NbCl<sub>4</sub> (niobium tetrachloride) [C2/m, monoclinic], pressurized to 1 GPa | PBE+D3(BJ) (remark: doubtful) | change in volume: -5.205 %
Co<sub>4</sub>PtFe<sub>3</sub> [P4/mmm, tetragonal] | MACE-MPA-0 (machine-learned potential) | shear modulus (Hill average): 78.02 GPa | Young's modulus (Hill average): 207.4 GPa | elastic constant C11: 245.9 GPa | elastic constant C12: 194.7 GPa | elastic constant C13: 170.7 GPa | elastic constant C33: 255.8 GPa
Ta5TiC3Si3 [Cm] | SevenNet-0 (machine-learned potential) | volume: 13.9 Å³/atom
NaHZr<sub>2</sub>O<sub>5</sub> [Cm, monoclinic] | DFT-PBE | hole mass (harmonic mean over directions): 1.593 m_e
CuGaO<sub>2</sub> (copper gallium oxide) [P3m1, trigonal] | DFT-PBE | volume: 12.6 Å³/atom [measured: CuGaO2 (R-3m): volume = 11.32 Å³/atom (diffraction)]
ZnCdGe<sub>2</sub>O<sub>6</sub> [R3, rhombohedral] | DFT-r2SCAN | formation energy: -1.71 eV/atom
ScPb2BiO6 [Amm2] | DFT-r2SCAN | formation energy: -1.78 eV/atom
ordered Hf<sub>0.5</sub>Ti<sub>0.5</sub>Si [Pmmn, orthorhombic] | DFT-PBE | lattice constant a: 3.684 Å | lattice constant b: 7.541 Å | lattice constant c: 4.718 Å | density: 7.159 g/cm³ | mean distance to the nearest neighbour: 2.622 Å
trigonal selenium [P3<sub>1</sub>21, trigonal] | DFT-PBE | density: 4.442 g/cm³ | mean distance to the nearest neighbour: 2.403 Å | lattice constant c: 5.046 Å | mean distance from the Se site to its 2 nearest neighbours: 2.403 Å [measured: density = 4.8 g/cm³ (hexagonal, 300 K), a = 4.364, c = 4.959 Å (metallic, hexagonal A8, 298 K)]
Ga<sub>6</sub>P<sub>2</sub>AsSb<sub>3</sub> [Pmm2, orthorhombic] | DFT-r2SCAN | bulk modulus: 65 GPa
SnZnCu<sub>2</sub>O<sub>4</sub> [P4mm, tetragonal], pressurized to 3 GPa | r²SCAN+D3(BJ) | change in volume: -7.400 %
AlBaGe [P-6m2, hexagonal], under biaxial strain of +0.75% in the (0001) plane | PET-OMAD-S (machine-learned potential) | energy relative to the unstrained cell: 1.168 meV/atom | mean in-plane stress, positive in tension: 0.885 GPa
CsCl-type GaCo, uniaxial strain ε = +0.8% along [111] | DFT-PBE | lowest optical phonon at the zone centre (negative if imaginary): 219.5 cm⁻¹
AgPdMg<sub>2</sub> [P4/mmm, tetragonal] | DFT-PBE | lattice constant a: 3.233 Å | lattice constant c: 6.643 Å | density: 6.286 g/cm³ | mean distance to the nearest neighbour: 2.796 Å | shortest distance from Mg to its first shell of neighbours: 2.764 Å | longest distance from Mg to its first shell of neighbours: 3.537 Å
BiAl3O6 [R3] | DFT-PBE | static dielectric constant: 22.0
Mo<sub>3</sub>TiN<sub>2</sub> [Imm2, orthorhombic], +2.25% [010]/[100] shear strain | optB88-vdW | density of states within about 0.2 eV of the Fermi level: 0.382 states/eV per atom
ZrGe<sub>2</sub>SiO<sub>8</sub> [Cmmm, orthorhombic], under biaxial strain of +0.8% in the (001) plane | DFT-PBEsol (remark: without LO-TO splitting) | highest zone-center phonon: 824 cm-1
ZrAsBr, sheet, +1% biaxial strain in its plane | DFT-PBE (remark: without LO-TO splitting) | highest zone-center phonon: 251 cm-1
Pd<sub>2</sub>BaPAs [P4/mmm, tetragonal], under biaxial strain of +3% in the (001) plane | TPSS | density of states within about 0.2 eV of the Fermi level: 0.320 states/eV per atom
GeBiSbTe4, sheet, -1% uniaxial strain in its plane, at right angles to a shortest lattice vector | DFT-PBEsol (remark: doubtful) | electron affinity: 4.90 eV
SrAl2HfO6 [P4/mmm] | DFT-r2SCAN | formation energy: -3.20 eV/atom
face-centered cubic rhodium | DFT-PBE (remark: doubtful) | mean distance to the nearest neighbour: 2.708 Å
GaCrCo<sub>2</sub> [Fm-3m, cubic] | AM05 | magnetic moment: 0.76 μB/atom [measured: saturation moment per atom = 0.7525 μB]
HgTe (mercury telluride) [P3<sub>2</sub>21, trigonal], under biaxial strain of -1% in the (0001) plane | PET-OMat-S+D3(BJ) (machine-learned potential) | energy relative to the unstrained cell: 0.873 meV/atom | mean in-plane stress, positive in tension: -0.466 GPa